FeLiO2 in C2/c
functional: hybrid DFT (HSE06)
HSE06 band gap: 3.29 eV

quadruple perovskite CaCu3Mn4O12 in Im-3
functional: a Pourbaix diagram (r2SCAN, with tabulated energies of ions and oxides)
maximum fraction of atoms other than O and H dissolved or released as gas at pH 14 between 0.6 and 1.5 V: 100 %
PBR based on oxygen-containing solid products at the largest decomposition driving force (pH 14, 0.6 to 1.5 V): 0.0
max. ΔG_pbx (pH 14, 0.6 to 1.5 V): 0.12 eV per atom

RbLi4Ca2Sb3 in R-3m
functional: DFT (r2SCAN)
bulk elastic modulus: 27 GPa

CdCu6O8 in Fm-3m
functional: DFT (r2SCAN)
atomic volume: 13 Å³/atom

MgO12Pb4Ti2W in I4/mmm
functional: DFT (r2SCAN)
atomic volume: 12 Å³/atom

ClCrF in Pmmn
functional: r2SCAN+rVV10
E_f: -2.0 eV per atom

BiF2OTl in P4/nmm
functional: DFT (r2SCAN)
theoretical band gap: 2.9 eV

ThCr2Si2-type LaCo2Si2 in I4/mmm
functional: DFT (r2SCAN)
modulus of rigidity (G): 82 GPa
Young modulus: 201 GPa